First-principles data

- Tl2ZnSnS4 (I-42m): hybrid DFT (HSE06) calculated minimum direct band gap 1.27 eV, calculated band gap including spin-orbit coupling 1.05 eV
- CsAlF4 (caesium tetrafluoroaluminate) (P-62m, #189), (10-10) surface: r²SCAN+rVV10 ionization potential 7.33 eV
- SiSe (silicon monoselenide) (Cmcm, #63): B3LYP (remark: without LO-TO splitting) highest optical phonon frequency at Γ 514 cm-1
- Ca5Ge3 (I4/mcm, #140): DFT (r2SCAN) shear modulus G 30 GPa, Young's modulus E 73 GPa
- Ti6O (P-31c): DFT (r2SCAN) r2SCAN pairing gap variation over the Fermi surface, with spin-orbit correction if any 122 %, clean-limit London penetration depth (r2SCAN, with any spin-orbit correction) 110 nm, intrinsic coherence length ξ_0 (r²SCAN, SOC-corrected where applicable) 228 nm, product λ⟨ω²⟩ of EPC constant and mean square phonon frequency in r2SCAN, with any SOC correction 236 meV², logarithmic average phonon frequency ω_log 16.4 meV
- scheelite-type calcium molybdenum oxide, spin-restricted: r²SCAN0 atomic volume 12.8 A^3/atom [observed: CaMoO4 (I41/a): volume 12.99 Å³/atom (298 K, diffraction)]
- Mo5Ge3 (I4/mcm): DFT (r2SCAN) atomic volume 15.0 A^3/atom
- Br3CuK2 (Pnma, #62): hybrid DFT (HSE06) atomic volume 31.1 A^3/atom
- CdHg2STe2 (Cmc2_1, #36): r²SCAN with independent particles and HSE06's gap difference in optical absorption threshold between polarizations 0.16 eV, ion-clamped dielectric constant within the independent-particle approximation (IPA) 8.88, maximum theoretical power conversion efficiency (PCE) of a solar absorber layer 500 nm thick 23.3 %, absorption coefficient at 589 nm 8.14 per μm
- Ga4O8Ti (C2/m, #12): Boltzmann equation in r²SCAN off-diagonal share of the lattice thermal conductivity at room temperature from r2SCAN Boltzmann transport 5.05 %, anisotropy factor κ_lat(max)/κ_lat(min) at room temperature from the BTE with the r2SCAN meta-GGA 3.27, worst-direction phonon thermal conductivity k_ph at room temperature (Boltzmann transport, r2SCAN) 5.25 W/mK, r2SCAN Boltzmann-equation mean phonon linewidth relative to frequency at room temperature 2.30 %, average lattice thermal conductivity at room temperature (r2SCAN) 10.08 W/mK
- Ni4SiZn3 (Im-3m, #229): DFT (r2SCAN) magnetic moment per atom 0.00 μB per atom
- BaO12Sr3Ti4 (P4/mmm, #123): MPB, on r²SCAN with the gap of HSE06 min. wavelength for anomalous dispersion (negative β_2) in a waveguide 693 nm
- Li5S4Y (C2/m, #12): r²SCAN+rVV10 E_f -1.75 eV per atom
- β-boric oxide (Cmc2_1, #36): hybrid DFT (HSE06) calculated minimum direct band gap 10.89 eV
- Ca4Ge4O11 (P1, #1): r²SCAN+rVV10 E_f -2.44 eV per atom
- Dy3Ga6Pt5 (Pmmn, #59): DFT (r2SCAN) (remark: 4f levels left out) calculated bandgap energy 0.00 eV
- HfGe2O6 (P-31m), gap: G0W0: derived from HSE06, and from the Bethe-Salpeter equation (on r²SCAN's bands, from G0W0's gap), with any spin-orbit correction lowest bright exciton energy (incl. any SOC shift) 6.05 eV
- Tl3S2 (P21): r²SCAN+rVV10 atomic volume 28.7 A^3/atom
- SmAg2Zn3 (P6/mmm), (11-22) surface: DFT (r2SCAN) work function φ 3.96 eV
- CuGa3Ti5 (P6_3/mcm, #193): DFT (r2SCAN) (remark: the magnetic order is undecided) magnetic moment per atom 0.00 μB per atom
- Ba2BiSb2 (Immm, #71), temperature: 700: PET-MAD corrected by r²SCAN+rVV10 spread in axial thermal expansivity (largest minus smallest) from 300 to 700 K, by molecular dynamics with an interatomic potential corrected by density functional theory 9.8 ppm/°C
- phoenicochroite (dilead chromate oxide): DFT (r2SCAN) volumetric mass density 6.98 g/cm3, energy above the convex hull of competing phases -30 meV per atom, cohesive energy per atom 4.59 eV per atom [observed: density 7.01 g/cm³ (phoenicochroite)]
- weberite-type O7TaY3 (C222_1, #20): DFT (r2SCAN) volumetric mass density 6.35 g/cm3, energy above the convex hull of competing phases -12 meV per atom, cohesive energy per atom 7.37 eV per atom
- GeS2 (germanium disulphide) (I-42d, #122): hybrid DFT (HSE06) HSE06 hole complexity factor 1.0, smallest principal hole effective mass (HSE06) 0.72 m_e, m_h* in the heaviest direction (HSE06) 1.21 m_e, minimum same-k energy spacing between the topmost valence band and the next near the valence band maximum in HSE06 0.27 eV, assured N_v*K* for holes (HSE06) 0.9, assured valence-band density of states effective mass at the HSE06 level 0.89 m_e